Crystal	Symmetry	Case	expt.	Functional	Remark	Result
orthorhombic Ba₂InSbSe₅	Cmc2₁	-	-	HSE06@PBE	-	computed smallest valence-to-conduction band gap at the same k-point 1.992 eV
monoclinic GeHfSi₃V₃	Pm	-	-	GGA-PBE	-	mean atomic volume 14.7 A^3/atom
rhombohedral SSe₂Te₂Zn₅	R3m	-	-	GGA-PBE	-	computed smallest valence-to-conduction band gap at the same k-point 0.394 eV
trigonal Bi₃SeTe₂	P3m1	-	-	PET-MAD-S 1.6+D3(BJ) (machine-learned potential)	-	Hill shear modulus 14.80 GPa; VRH Young's modulus 38.33 GPa; single-crystal elastic constant C11 61.62 GPa; single-crystal elastic constant C12 22.02 GPa; single-crystal elastic constant C13 23.72 GPa; single-crystal elastic constant C33 32.25 GPa
tetragonal CaNi₂P₂	I4/mmm	+3.6% uniaxial strain along [001]	unstrained CaNi2P2 (I4/mmm): a = 3.916, c = 9.363 Å	GGA-PBEsol	-	a 3.825 Å; lattice parameter c 9.592 Å; mass per unit volume 5.192 g/cm^3; average nearest-neighbour interatomic distance 2.401 Å; minimum distance from Ca to its nearest neighbors 2.954 Å; maximum first-shell Ca–neighbour separation r_max 3.067 Å
GaAlAsP	Pmm2	at 1.5 GPa	-	GGA-PBEsol	without LO-TO splitting	highest Γ-point phonon frequency 433 cm⁻¹
tetragonal Hf₂N₃Ru	I4/mmm	-	-	PET-OMat-S (machine-learned potential)	without LO-TO splitting	highest Γ-point phonon frequency 729 cm⁻¹
orthorhombic O₄Sn₃Zn	Pmm2	-	-	r2SCAN+D3(BJ)	-	CBM effective mass 0.47 m_0
trigonal Cd₂HgSTe₂	P3m1	-	-	GGA-PBEsol	-	mean atomic volume 30.9 A^3/atom
4H-silicon carbide	-	-	band gap = 3.26 eV (4H, below 5 K)	PBE0	-	computed band gap Eg 4.08 eV
α-nickel(II) sulfide	-	+2.4% biaxial strain in the (0001) plane	-	PET-OMat-S (machine-learned potential)	-	frequency of the lowest Γ-point optical mode (negative values denote imaginary frequencies) 74.21 cm⁻¹
rhombohedral ordered Sc₀.₈In₀.₂N	R-3m	-3% biaxial strain in the (0001) plane	-	PET-MAD-S 1.6 (machine-learned potential)	-	ΔE vs. the undeformed cell 32.54 meV/atom; mean in-plane normal stress in the tension-positive convention -15.91 GPa
orthorhombic AuInO	Pma2	-	-	rev-vdW-DF2	-	mean atomic volume 20.3 A^3/atom
orthorhombic BaSrTi₂O₆ (BST50)	Imm2	-	-	GGA-PBEsol	-	formation energy per atom -3.27 eV/atom
CsCl-type AuZn	-	-	formation enthalpy = -46.1 kJ/mol (298 K)	AM05	-	formation energy per atom -0.23 eV/atom
CsRb2Ni3F9	R-3m	-	-	PBE+U	-	largest atomic spin magnetic moment 1.830 μB
cubic ordered Ga₀.₂₅Al₀.₇₅N	P-43m	-	-	LDA	-	hole effective mass (harmonic mean over directions) 0.637 m_0
eta2-AlCu	C2/m	+2.4% biaxial strain in the (001) plane	unstrained AlCu (C2/m): volume = 14.03 Å³/atom (diffraction)	LDA	-	mean atomic volume 13.7 A^3/atom
CuAu-I-type MnPd	-	+5.4% shear strain between [100] and [001]	-	LAK	doubtful: the run may have ended in a false, metastable or unconverged electronic or spin state	density of states within about 0.4 eV of the Fermi energy 0.320 states/eV per atom
cubic ordered LiBr₀.₇₅Cl₀.₂₅	Pm-3m	-	-	revPBE	-	CBM effective mass 0.38 m_0
tetragonal ordered Cd₀.₅Zn₀.₅S	P-4m2	+2% uniaxial strain along [110]	-	PET-OMat-S (machine-learned potential)	-	ΔE vs. the undeformed cell 1.285 meV/atom; uniaxial stress σ (positive in tension) 0.887 GPa
trigonal LuMn₂Sb₂	P-3m1	-	-	GGA-PBE	-	density of states within about 0.2 eV of the Fermi energy 0.595 states/eV per atom; largest atomic spin magnetic moment 3.963 μB
hexagonal ordered Hf₀.₅Ti₀.₅B₂	P6/mmm	-	-	r²SCAN	-	mean atomic volume 9.2 A^3/atom
GeSi5N8	I-4	-	-	HSE	-	computed smallest valence-to-conduction band gap at the same k-point 5.448 eV
Hf₂S₄Se₃TeTi₂	-	two-dimensional crystal	-	HSE	doubtful	valence band maximum below the vacuum level 5.73 eV
trigonal CNbV	P3m1	-	-	GGA-PBEsol	-	density of states within about 0.2 eV of the Fermi energy 0.585 states/eV per atom; mean Fermi velocity ⟨vF⟩ 2.331 10⁵ m/s
Co	Fm-3m	-	saturation moment per atom = 1.7 μB (fcc, approximate value)	WC	-	net magnetization 1.58 μB/atom
rhombohedral Al₂GaInO₆	R3	-3% biaxial strain in the (10-10) plane	-	PBE+D3(BJ)	doubtful	hole effective mass (harmonic mean over directions) 1.731 m_0
orthorhombic AgCrO₅V	Pmn2₁	-	-	PBE+U	-	net magnetization 0.25 μB/atom
monoclinic GeO₂ (germanium dioxide)	Cc	-1.5% biaxial strain in the (001) plane	unstrained GeO2 (P42/mnm): volume = 9.21 Å³/atom (diffraction)	GGA-PBE	-	mean atomic volume 16.5 A^3/atom
hexagonal Co₂S₆Ta₉	P-62m	-1.5% biaxial strain in the (0001) plane	-	RPBE	-	density of states within about 0.4 eV of the Fermi energy 0.530 states/eV per atom
orthorhombic Fe₂O₃Rb₂	Pnma	-	-	PBE+U	-	formation energy per atom -1.54 eV/atom